DFT results

crystal; symmetry; case; functional; remark; ionization energy [eV]; measured
rhombohedral In2CS (11-20); R3m, rhombohedral; d_slab = 9.6 Å; PBE; -; 4.72; -
hexagonal Na3P; P63/mmc; (0001) surface, 13.2 Å film; LDA; -; 2.44; -
hexagonal GaNbC2 (gallium niobium carbide); P6_3mc, hexagonal; (10-10) face, d_slab = 11.9 Å; PBE; -; 3.48; -
tetragonal LiCuBr2 (lithium copper bromide); P-4m2, tetragonal; nanosheet, 1L; PBE+D3(BJ)+SOC; -; 5.44; -
orthorhombic PbF2 (lead fluoride); P2_12_12_1, orthorhombic; (001) face, d_slab = 16.1 Å; HSEsol; -; 7.48; -
orthorhombic Ga2AlP3 (gallium aluminum phosphide); Imm2, orthorhombic; (100) face, d_slab = 5.8 Å; HSE06@PBE; -; 5.97; -
MoS2 (molybdenum sulfide); -; W_Mo in a sheet, site fraction 1/12; PBEsol; -; 5.95; -
orthorhombic Sb2Se3; -; nanosheet, 1L; r²SCAN+D3(BJ); -; 5.40; Sb2Se3 (orthorhombic, Pbnm setting, Pnma): ionisation energy 5.13 eV ((100) face, XPS valence band edge and secondary electron cut-off)
chalcopyrite CuInSe2 (110); -; d_slab = 8.2 Å; PBEsol; -; 5.05; CuInSe2 (I-42d): ionisation energy 5.65 eV (single crystal, (011) face, photoelectron spectroscopy)
InP (indium phosphide); -; (110)-oriented film, thickness ≈ 8 Å, N substituted for the outermost P; HSE06; doubtful: the step to a band edge, which was taken from another method's bands, may not hold here; 5.37; -
PtS2; P-3m1; sheet, 5 layers; HSEsol; -; 5.73; -
CaPbTe2 (calcium lead telluride); -; (11-20)-oriented film, approximately 9 Å thick, {110} in cubic notation, with selenium replacing the outermost tellurium; PBEsol; -; 4.59; -